Calculated properties

formula	space group	case	functional	remark	ω_max(Γ) [1/cm]	expt.
KLi₂AsO₄	I4̄2m	-	SevenNet-l3i5 (machine-learned potential)	without LO-TO splitting	748	-
Pb₈S₆SeTe	R3̄m	-	PET-OMAD-S (machine-learned potential)	without LO-TO splitting	215	-
B20 CoSi	P213	+1.5% biaxial strain in the (111) plane	PBE	without LO-TO splitting	420	unstrained CoSi (P213): highest zone-centre phonon 420 cm⁻¹ (single crystal, infrared reflectivity)
ordered Si₀.₅Ge₀.₅	R3m	-	Tersoff (force field)	without LO-TO splitting	494	Si0.5Ge0.5 (diamond-type random alloy, Fd-3m): highest zone-centre phonon 490 cm⁻¹ (film, 300 K, Raman scattering)
hexagonal ReB₂	-	+2% uniaxial strain along [1-100]	PBEsol	without LO-TO splitting	795	-
ordered ZnSe₀.₅S₀.₅	P4̄m2	+2% biaxial strain in the (001) plane	PBE	without LO-TO splitting	292	-
Cd2Zn2S3Se	P3m1	on the lattice of Mg2Zn2S3Se	PBE	without LO-TO splitting	337	-
Cs2ZnSnI6	P4/m	-	PET-OMat-S (machine-learned potential)	without LO-TO splitting	113	-